Computed values

At the r2SCAN meta-GGA level, LuNi5 (P6/mmm, no. 191) (ε_[0001] = +2%, uniaxial) shows a computed band gap of 0.00 eV.
At the SOGGA level, NbSiSe (P4/nmm, no. 129) ((001)-plane biaxial strain: +1.6%) shows a computed band gap of 0.00 eV.
At the r2SCAN meta-GGA level, FeB (P-6m2, no. 187) shows a computed band gap of 0.00 eV. In experiments on FeB (Pnma), the band gap is 0 eV (a metal, no gap).
According to HSE06 hybrid DFT, Ca8Co (Fm-3m) (-0.75% uniaxial strain along [110]) has a computed band gap of 0.00 eV.
At the HSE06 hybrid DFT level, Cs2HfF4Br2 (C2/m, no. 12) ((001)-plane biaxial strain: +3%) shows a computed band gap of 6.23 eV.
According to MS2, Hf3NbO8 (P-4m2) (-1.5% biaxial strain in the (001) plane) has a computed band gap of 0.00 eV.
At the DFT (PBEsol) level, Mg3LaSc2 (P4/mmm, no. 123) shows a computed band gap of 0.00 eV.
According to HSE06 hybrid DFT, Ga5AlB2N8 (P3m1, no. 156) has a computed band gap of 3.98 eV.
At the SOGGA level, Ca2CdSbBi (Cmc21) (remark: doubtful: the gap is so narrow that the bands may be crossed or inverted) shows a computed band gap of 0.05 eV.
At the PBEsol0 level, C14H24Sn2 (C2/m, no. 12) shows a computed band gap of 6.45 eV.
At the PBE0 level, LiAgScAlSe4 (Aem2, no. 39) shows a computed band gap of 2.29 eV.
According to TM, Cr2TaMoC4 (Cm, no. 8) has a computed band gap of 0.00 eV.
At the optB88-vdW level, infinite-layer SrCuO2 (ε_[001] = +1.5%, uniaxial) shows a computed band gap of 0.00 eV. As measured, SrCuO2 (Cmcm) has an optical gap of 1.42 eV (roughly, for light polarised along the Cu–O chains, at 300 K, by optical absorption and photoreflectance, on a single crystal).
At the DD-RSH-CAM level, CrVO4-type AlPO4 shows a computed band gap of 9.70 eV. In the lab, AlPO4 (phase not stated) shows an optical gap of 8.1 eV.
At the rev-vdW-DF2 level, HfSnPtTe6 (P3m1, no. 156) (at 1.5 GPa) shows a computed band gap of 0.00 eV.
According to HSE06 hybrid DFT, BaCuSb (P63/mmc, no. 194) ((10-10) plane strained biaxially by +1.5%, remaining dimensions unchanged) (remark: doubtful: the gap is so narrow that the bands may be crossed or inverted) has a computed band gap of 0.14 eV.